Computed values

PBEsol+DMFT gives NbWGe2Si2 (C2/m) a largest lasting moment of a d shell in the paramagnet of 0.081 μB, a largest instantaneous moment of a d shell of 1.711 μB and a mass enhancement of the quasiparticles of 1.035.
PET-MAD-S 1.6 (machine-learned potential) predicts that A15 Ti₃Sb has a lowest optical phonon at the zone centre (negative if imaginary) of 94.13 cm⁻¹.
GGA-PBEsol predicts that tetragonal SrRu₂As₂ (I4/mmm, No. 139) (remark: without LO-TO splitting) has a highest zone-center phonon of 280 cm⁻¹.
HSE06 hybrid DFT gives monoclinic tricalcium tungstate (Ca₃WO₆) (C2/m, No. 12) a calculated band gap of 4.65 eV. Experimentally, Ca3WO6 (P21/c) has a band gap of 3.6 eV (powder, diffuse reflectance).